Within SOGGA, Co7Ag (P-6m2) is found to have a density of states within about 0.2 eV of the Fermi level of 0.739 states/eV per atom, a spin polarisation near the Fermi level of -58.30 % and a largest spin moment on one atom of 1.652 μB.

tetragonal ordered In₂CS₀.₅Se₀.₅ (I4̄) was studied in SOGGA, where its lowest optical phonon at the zone centre (negative if imaginary) equals 63.36 cm⁻¹.

Experiment gives SrO (Fm-3m) a bulk modulus of 91.2 GPa (adiabatic). SrO (P63/mmc) was studied in HSE06 (remark: doubtful), where its bulk modulus equals 75 GPa.

Within PBEsol, YScTl2S4 (P2/m) is found to have a hole mass (harmonic mean over directions) of 0.298 m_e, a shear modulus (Hill average) of 31.08 GPa, a Young's modulus (Hill average) of 78.27 GPa, a Poisson's ratio (Hill average) of 0.259 and a longitudinal speed of sound in a polycrystal of 4.030 km/s.

tetragonal Cu₄Si (I4/m) (+0.5% uniaxial deformation along [110]) was studied in r2SCAN+D3(BJ)-ATM, where its density of states within about 0.2 eV of the Fermi level equals 0.243 states/eV per atom, its energy relative to the unstrained cell equals 0.134 meV/atom and its uniaxial stress, positive in tension equals 0.733 GPa.

cubic PdFe (Pm3̄m) was studied in MACE-MPA-0 (machine-learned potential) (remark: not the ground state), where its volume equals 14.4 Å³/atom.

tetragonal Cr₃FeS₄ (I4̄2m) was studied in MACE-MPA-0 (machine-learned potential) (remark: without LO-TO splitting), where its highest zone-center phonon equals 317 cm-1.

Within HSE06, monoclinic LaY₄ScO₉ (Cm) is found to have a calculated band gap of 5.29 eV.

Within HSE06, orthorhombic SrGaBO₄ (Pnma) is found to have a calculated band gap of 5.41 eV.

Within PBEsol, trigonal RhAgPtAl₅ (P3m1) is found to have a formation energy of -0.53 eV/atom.

Nb3SnS5Se3 (P3m1) was studied in vdW-DF2, where its density of states within about 0.4 eV of the Fermi level equals 0.533 states/eV per atom.

orthorhombic Mo₃Pt₃Co₂ (Pmm2) (+4.5% shear deformation between [001] and [100]) was studied in PBEsol, where its mean distance to the nearest neighbour equals 2.571 Å, its shortest distance from Mo to its first shell of neighbours equals 2.465 Å and its longest distance from Mo to its first shell of neighbours equals 2.933 Å.

tetragonal LaAu₄Ga₃ (P4/mmm) was studied in r²SCAN, where its bulk modulus equals 99 GPa.

cubic HfVF₆ (Fm3̄m) was studied in LDA, where its largest spin moment on one atom equals 2.175 μB.

Within PET-MAD-S 1.6 (machine-learned potential), monoclinic Au₄AgSb (C2/m) (remark: doubtful: it relaxed to a cell whose proportions differ from the given one's by over 8%) is found to have a volume of 19.0 Å³/atom.

Experiment gives As (Cmce) a volume of 22.43 Å³/atom (diffraction). Within rev-vdW-DF2, As (R-3m) is found to have a volume of 23.5 Å³/atom.

orthorhombic Co₅Ge₃ (Cmmm) was studied in PBEsol, where its volume equals 11.3 Å³/atom.

orthorhombic SnPtS₂Te₂ (Imm2) (+2% uniaxial deformation along [010]) was studied in r²SCAN, where its lattice constant a equals 7.642 Å, its lattice constant b equals 7.999 Å, its lattice constant c equals 10.57 Å, its density equals 6.506 g/cm³, its mean distance to the nearest neighbour equals 2.559 Å and its shortest distance from Sn to its first shell of neighbours equals 2.596 Å.

Within r²SCAN, tetragonal LuAgOSe (P4/nmm) is found to have a calculated smallest direct gap of 1.362 eV.

Within AM05, monoclinic PtPdSi₂ (P2₁/m) (+3.6% equibiaxial strain in (010), other strain components zero) is found to have a density of states within about 0.2 eV of the Fermi level of 0.282 states/eV per atom.

tetragonal MnPd₅As (P4/mmm) (++− spin pattern) was studied in PBEsol, where its mean distance to the nearest neighbour equals 2.554 Å.

Within r²SCAN, monoclinic K₂AgAsSeS₃ (Cm) is found to have a volume of 27.3 Å³/atom.

Within PBEsol+D3, MgCd2S3 (P3m1) is found to have an electron effective mass of 0.17 m_e.

Experiment gives unstrained TiCo2Al (Fm-3m) a net moment of 0.185 μB/atom. Within PBEsol, L21 TiCo₂Al (+1% uniaxial deformation along [001]) is found to have a magnetic moment of 0.24 μB/atom.